r2SCAN meta-GGA gives cubic perovskite strontium ferrate(IV) a net magnetization of 0.79 Bohr magnetons per atom. Experiment gives SrFeO3 (Pm-3m) a saturation moment per atom of 0.7 μB (in a saturating field, 4 K, pulsed-field magnetization along [111]).
r2SCAN meta-GGA gives Cr₄InMnS₈ [F-43m] a net magnetization of 0.55 Bohr magnetons per atom.
r²SCAN+U+rVV10 predicts that Ca3Fe2O5Cl2 [I4/mmm] has a net magnetization of 0.00 Bohr magnetons per atom.
r2SCAN meta-GGA predicts that full-Heusler MnPd₂Sb has a net magnetization of 1.11 Bohr magnetons per atom. Measurements on MnPd2Sb (Fm-3m) find a net moment of 1.1 μB/atom.